Crystal; Space group; Case; measured; Theory; Remark; Result
Ca₄GeTe₄Se; I4; -; -; r²SCAN; -; CBM effective mass 0.44 m_e
Nb₂MnSi₂ (niobium manganese silicide); P4/mbm; -; -; MACE-MPA-0 (machine-learned potential); not the ground state; bulk modulus 138 GPa
Rb₂LiCrI₆ (rubidium lithium chromium iodide); -; thin film exposing the (10-10) face, film thickness ~14 Å, plane indexed on the ordered lattice, Cl replacing the outermost I atoms; -; SOGGA; -; maximum local spin moment 2.957 μB
intermetallic NbNi₂; P6₃/mmc; (10-10) face, 4.1-Å-thick slab; -; PBEsol; -; E_surf 2.59 J m⁻²
zinc-blende InP; F-43m; Pd on the In site (Pd_In), substitution level 1/16; -; r²SCAN; -; "a-axis length 5.874 angstrom; ⟨dNN⟩ (dopant site, 4-fold coordination) 2.371 angstrom; ΔV_atom/V_atom -1.569 %"
LaGe (lanthanum germanide); P2₁/m; -; LaGe (Pnma): band gap 0 eV (a metal, no gap); PBEsol; -; calculated electronic band gap 0.00 eV
TaSn₂S₃Se₃; P3m1; neutral S-on-Se antisite (S_Se) (site 1 of 3), 36-atom supercell, referenced to the pure elements; -; r²SCAN+D3(BJ); -; E_f -0.36 eV
Mo₄S₂TeSe₅; Pm; -; -; rVV10; -; "hole conductivity effective mass (directional harmonic mean) 1.048 m_e; arithmetic mean of the Voigt and Reuss shear moduli 30.84 GPa; modulus of elasticity (Hill average) 76.60 GPa; maximum phonon frequency at Γ (simulation cell) 382.2 cm⁻¹; Mo₂STe₃–Mo₂SSe₃ mixing energy (Pmn21 endmembers as reference) 7.146 meV/atom; ν_VRH 0.242"
intermetallic Nb₅W₄; I4/mmm; Hf on the Nb site (Hf_Nb) (8-fold site), substitution level 1/15; -; r²SCAN; -; "a-axis length 9.758 angstrom; unit-cell edge length c 3.226 angstrom; ⟨dNN⟩ (dopant site, 8-fold coordination) 2.870 angstrom; ΔV_atom/V_atom 0.781 %"
Ti5Mo3; Pmm2; -; -; HSE06; -; density of states within about 0.4 eV of the Fermi energy 0.947 states/eV per atom
ScSb₃Se₃Te₃; Cm; Pb on the Sb site (Pb_Sb) (site 2 of 3), substitution level 1/9; -; HSE06+D3(BJ); doubtful; "cell spin magnetic moment 0.500 μB; maximum local spin moment 0.077 μB"
intermetallic HfRu₂In; P4/mmm; neutral Hf vacancy (V_Hf), 32-atom supercell, referenced to the pure elements; -; AM05; doubtful: it includes the strain energy of another functional's geometry; E_f 5.81 eV
intermetallic Sc₄Ag₂ZnGa; R-3m; -; -; MACE-MPA-0 (machine-learned potential); -; average volume per atom 19.7 Å^3/atom
Hf6NbC4N3; Cm; -; -; SG4; -; density of states within about 0.4 eV of the Fermi energy 0.213 states/eV per atom
Sc2GaSn3; I41/amd; -; -; r²SCAN; -; density of states within about 0.4 eV of the Fermi energy 0.453 states/eV per atom
HgS (mercury sulfide); P4₂/mnm; In on the Hg site (In_Hg), substitution level 1/16; -; r²SCAN; -; "a-axis length 7.224 angstrom; unit-cell edge length c 4.233 angstrom; ⟨dNN⟩ (dopant site, 4-fold coordination) 2.507 angstrom; ΔV_atom/V_atom 0.975 %"
LiCl; -; (110) film, about 12 Å thick; -; N12-SX; -; CBM depth below vacuum 1.66 eV
intermetallic MgAuZn₂; I-4m2; (100) face, 12.2-Å-thick slab; -; r²SCAN+SOC; -; density of states within about 0.2 eV of the Fermi energy 0.265 states/eV per atom
Ti5Si3; P63/mcm; Cd substituting for Si, 1 in 12; -; rev-vdW-DF2; doubtful: it includes the strain energy of another functional's geometry; substitutional energy 2.93 eV
Si₂Se; -; neutral Si vacancy (V_Si) (next to 4 Si) in a sheet, periodic cell with 24 atoms; -; HSE06; -; "calculated widest gap in the density of states around EF 0.881 eV; calculated HOMO-LUMO energy gap ΔEHL 0.881 eV"
ordered BaS₀.₂₅Se₀.₇₅; R-3m; (11-20) face, 11.5-Å-thick slab; -; r²SCAN+D4; -; CBM depth below vacuum 1.98 eV
BaPt2P; Fddd; -; -; LDA; -; density of states within about 0.4 eV of the Fermi energy 0.383 states/eV per atom
GaO; Immm; (010) surface, 7.9 Å film; -; r²SCAN; -; CBM depth below vacuum 2.96 eV
Sc2Ru4GaAl; P4/mmm; Sn substituting for Ga, 1 in 4; -; PET-OMAD-S (machine-learned potential); -; substitutional energy -0.17 eV
intermetallic Fe₄Pd₃Ni; C2/m; (010) face, 4.1-Å-thick slab; -; PBEsol; -; "density of states within about 0.2 eV of the Fermi energy 0.906 states/eV per atom; spin polarisation near the Fermi level -61.39 %; maximum local spin moment 3.077 μB"
Ga₃Al₂BAs₆; P3m1; Si on the Al site (Si_Al) (site 1 of 2), substitution level 1/6; -; HSE06; -; "calculated widest gap in the density of states around EF 0.793 eV; calculated HOMO-LUMO energy gap ΔEHL 0.000 eV"
intermetallic Mn₃Ni; I4/mmm; Mg on the Mn site (Mg_Mn) (site 1 of 2), substitution level 1/24; -; PBEsol+DMFT; -; "long-time d-shell moment in the paramagnet (maximum over sites) 1.556 μB; largest equal-time local magnetic moment of any d shell 2.516 μB"
intermetallic Y₂MnPt₃Al₄; P-4m2; -; -; r²SCAN; -; "density of states within about 0.4 eV of the Fermi energy 0.582 states/eV per atom; spin polarisation near the Fermi level -2.58 %; maximum local spin moment 3.755 μB"
intermetallic CeRhPb; P-62m; (10-10) face, 6.5-Å-thick slab; -; PET-OMat-S (machine-learned potential); -; E_surf 0.73 J m⁻²
Ru2RhAl3; P-3m1; -; -; r²SCAN; -; average volume per atom 13.2 Å^3/atom
Mn₃Co₃Si₂ (manganese cobalt silicide); R3m; (11-20) face, 9.8-Å-thick slab; -; r²SCAN; -; "density of states within about 0.2 eV of the Fermi energy 0.289 states/eV per atom; spin polarisation near the Fermi level 63.72 %; maximum local spin moment 3.939 μB"
intermetallic AgCu₂Al; Pmmn; (100) face, 4.3-Å-thick slab; -; HSEsol; -; electron work function 4.42 eV